Fe$_3$MnPd$_2$Pt$_2$ (Pmmm) / RPBE / magnetic moment: 1.7 μB per atom
AlGaO$_3$ (Cm), +3% [100] uniaxial strain / PBE / computed band gap: 2.9 eV; vs experiment: AlGaO3 (alloy, R-3c): band gap 6.45 eV (film, XPS energy-loss onset)
CoZnO2 (P3m1), -3% biaxial strain in the (0001) plane / PW91 (remark: not the ground state) / magnetic moment: 0.7 μB per atom
zinc-blende GaBi (F-43m) / r2SCAN (remark: doubtful: it includes the strain energy of another functional's geometry) / formation energy: 0.0 eV per atom
WMoGeSi3 (Pm), -1% biaxial strain in the (001) plane / PBEsol / density of states within about 0.4 eV of the Fermi level: 0.159 states/eV per atom / energy relative to the unstrained cell: 4.289 meV/atom / mean in-plane stress, positive in tension: -5.001 GPa
SnPtSe4, sheet / PBE0@PBE / electron affinity: 4.2 eV
LaScY2O6 (R3) / SevenNet-0+D3(BJ) (machine-learned potential) / bulk modulus: 139 GPa
O$_3$PbZr (P4mm) / LDA / formation energy: -2.9 eV per atom
O$_4$TaY (P$\bar{4}$m2), 9 GPa / GW (G0W0 from PBE) / computed smallest direct gap: 4.102 eV; vs experiment: O4TaY (C2/c) at ambient pressure: band gap 5.0 eV (transmittance)
ordered BaZr$_{0.5}$Ti$_{0.5}$O$_3$ (Fm$\bar{3}$m) / rigid-ion Morse (force field) / volume: 14 Å³ per atom
ZrSi3O8 (P3m1) / PBE (remark: doubtful: it includes the strain energy of another functional's geometry) / formation energy: -2.9 eV per atom
AsGaInN (R3m), -1% biaxial strain parallel to (0001) / PBE / lattice constant a: 3.774 Å / lattice constant c: 18.87 Å / density: 5.852 g/cm³ / mean distance to the nearest neighbour: 2.150 Å / shortest distance from As to its first shell of neighbours: 2.402 Å / longest distance from As to its first shell of neighbours: 2.670 Å
ordered MgTe$_{0.25}$Se$_{0.75}$ (P$\bar{4}$3m) / PBE / computed smallest direct gap: 2.150 eV
AuS$_2$Sb (C2/m), 4 GPa / MACE-MPA-0 (machine-learned potential) (remark: doubtful) / volume: 20 Å³ per atom
Cl$_2$Mg (P4$_2$/mnm) / PBEsol+D3(BJ)-ATM / static dielectric constant: 7
NaAg4Br5 (C2/m), +0.8% biaxial strain in the (001) plane / WC (remark: doubtful) / hole mass (harmonic mean over directions): 0.655 m_e
eta2-AlCu (C2/m), +1.6% [100] uniaxial strain, lateral dimensions fixed / PBEsol / mean distance to the nearest neighbour: 2.462 Å / shortest distance from Cu to its first shell of neighbours: 2.404 Å / longest distance from Cu to its first shell of neighbours: 2.758 Å
As$_2$MgO$_6$ (P4$_2$/mnm) / PBEsol / volume: 10 Å³ per atom
AgSeTl (Pnma) / PET-OMat-S (machine-learned potential) / formation energy: -0.3 eV per atom; vs experiment: formation enthalpy -74.3 kJ/mol (298 K, EMF)
ordered Hf$_{0.5}$Zr$_{0.5}$O$_2$ (P2$_1$/c) / PBEsol / energy relative to the Pban structure: 29.83 meV/atom
AlBGaN$_3$ (Cm), 16 GPa / LDA / hole mass (harmonic mean over directions): 0.847 m_e
CHf$_2$N$_3$Ti$_2$ (Cm), +1.6% biaxial strain parallel to (001) / r2SCAN / density of states within about 0.2 eV of the Fermi level: 0.356 states/eV per atom / energy relative to the unstrained cell: 9.402 meV/atom / mean in-plane stress, positive in tension: 8.665 GPa
ordered SrHf$_{0.5}$Ti$_{0.5}$O$_3$ (Amm2) / SevenNet-0 (machine-learned potential) / volume: 13 Å³ per atom
Sr2GaNbO6 (P4/mmm) / SCAN (remark: doubtful) / hole mass (harmonic mean over directions): 1.259 m_e
Ag$_2$Cu$_3$NiSn$_2$ (Amm2), -2% biaxial strain parallel to (001) / PBEsol (remark: doubtful) / energy relative to the unstrained cell: 6.052 meV/atom
Al$_3$Sb$_3$Zr$_{10}$ (P$\bar{6}$2m) / SevenNet-l3i5 (machine-learned potential) / volume: 22 Å³ per atom
ordered In$_{0.5}$Ga$_{0.5}$Sb (P3m1) / PET-MAD-S 1.6 (machine-learned potential) / shear modulus (Hill average): 24.62 GPa / Young's modulus (Hill average): 62.35 GPa / elastic constant C11: 79.66 GPa / elastic constant C12: 29.91 GPa / elastic constant C13: 21.43 GPa / elastic constant C33: 95.42 GPa
ordered AlP$_{0.75}$As$_{0.25}$ (I$\bar{4}$2m), -1% biaxial strain parallel to (001) / PBEsol / hole mass (harmonic mean over directions): 0.322 m_e / energy relative to the unstrained cell: 1.667 meV/atom / mean in-plane stress, positive in tension: -1.246 GPa
Ti3NbSi2Ge2 (Pmmm), at 8 GPa / PBEsol / density of states within about 0.2 eV of the Fermi level: 0.593 states/eV per atom
CaCu3Ti4O12 (Im-3), -0.75% biaxial strain in the (111) plane / PBEsol / volume: 10 Å³ per atom; vs experiment: unstrained CaCu3Ti4O12 (Im-3): volume 10.15 Å³/atom (diffraction)
BaSn$_2$ (P$\bar{3}$m1) / PET-OMat-S (machine-learned potential) / bulk modulus: 29 GPa
Co2InSb (Fm-3m), at 4 GPa / PBEsol / magnetic moment: 0.3 μB per atom